DFT results

Calculations on CaCuIrLa (P3m1, #156) with DFT-LDA yield a calculated E_g of 0.00 eV. With r2SCAN+D3(BJ), we obtain for yuanjiangite (AuSn) ((0001) in-plane biaxial strain of +1.2%) a calculated E_g of 0.00 eV. Measurements on unstrained AuSn (B8_1, P63/mmc) find a band gap of 0 eV (a metal, no gap). Calculations on magnesium cyanamide (R3̄m, #166) with WC yield a calculated E_g of 0.53 eV. With rev-vdW-DF2, we obtain for ordered Sc₀.₂Ga₀.₄Al₀.₄N (R3m, #160) ((0001) in-plane biaxial strain of -1%) a calculated E_g of 2.64 eV. With DFT-LDA, we obtain for Cr₃FeMo₂ (R3̄m, #166) (+3% uniaxial deformation along [112̄0]) a calculated E_g of 0.00 eV. Calculations on Hg₂SSe₄TeZn₄ (C2, #5) (+2.4% [100]/[010] shear strain) with r2SCAN meta-GGA yield a calculated E_g of 0.77 eV. With r2SCAN meta-GGA, we obtain for diiron arsenide (P4/nmm, #129) a calculated E_g of 0.00 eV. Experiment gives it a band gap of 0 eV (metallic, no gap). Calculations on ordered CdSe₀.₁₂₅Te₀.₈₇₅ (P4̄m2, #115) with DFT (PBEsol) yield a calculated E_g of 0.57 eV. With HSE06 hybrid DFT, we obtain for MgS₄Sn₅Te₂ (P3m1, #156) a calculated E_g of 0.32 eV. With HSE06 hybrid DFT, we obtain for NH4At (Imm2) (-1% biaxial strain in the (001) plane) a calculated E_g of 3.91 eV. With HSE06 hybrid DFT, we obtain for Mo3Co (Cmmm) a calculated E_g of 0.00 eV. Calculations on ordered ZrTiGe₀.₅Si₀.₅ (P4mm, #99) with HSE06 hybrid DFT yield a calculated E_g of 0.00 eV.